Simulation summary

A sheet of CdPb2Br6 was studied in vdW-DF-cx, where its electron affinity equals 3.5 eV.

Within PBEsol+D3(BJ), CsK3Tl4O4 [P1] (remark: doubtful: it includes the strain energy of another functional's geometry) is found to have a heat of formation of -1.0 eV atom⁻¹.

the α-cristobalite-like carbon dioxide(001) surface [P41212] (t_film = 8.5 Å) was studied in DFT-PBE, where its calculated energy band gap equals 5.6 eV.

Within DFT-PBE, a neutral Mg vacancy in MgAg2 [C2/m] (36-atom cell, Ag-rich) is found to have a defect formation enthalpy ΔH_f of 0.8 eV.

LaEuV2O8 [I-4m2] was studied in PET-OMat-S (machine-learned potential), where its average volume per atom equals 15 Å3/atom.

Within DFT-PBEsol, the RhPt(110) surface [P4/mmm] (t_film = 9.6 Å) is found to have a workfunction of 5.5 eV.

the wurtzite cadmium telluride(10-10) surface (t_film = 8.1 Å) was studied in DFT-PBE, where its surface energy γ equals 0.2 J/m².

A neutral S vacancy in SrS2 [I4/mcm] (24-atom cell) was studied in WC, where its calculated largest spacing between adjacent energy levels near the Fermi level equals 1.420 eV and its calculated energy gap between occupied and unoccupied states equals 1.420 eV. Experiment gives SrS2 (C2/c) a band gap of 2.47 eV (nanostructure, diffuse reflectance).

vanadium [Im-3m] was studied in DFT (r2SCAN), where its average DOS within approximately ±0.4 eV of the Fermi level equals 1.554 states/eV per atom.

Within PET-OMAD-S (machine-learned potential), B4AlSbAs4 [Cm] is found to have a heat of formation of 0.1 eV atom⁻¹.

Within SevenNet-0 (machine-learned potential), Na2ZnSnO4 [C2/m] is found to have a B_0 of 103 GPa.

A neutral chlorine antisite on the sulfur site in sulfohalite (Na6S2O8FCl) (relative to the pure elements, supercell of 36 atoms) was studied in PET-OMat-S (machine-learned potential), where its defect formation enthalpy ΔH_f equals 8.1 eV.